Calculated properties

According to r²SCAN+D3(BJ)-ATM, tetragonal BaO2 (uniaxially strained by +0.75% along [001]) (remark: without LO-TO splitting) has a highest optical phonon frequency at Γ of 905 cm^-1. Experiment gives unstrained BaO2 (I4/mmm) a highest zone-centre phonon of 843 cm⁻¹ (powder, Raman).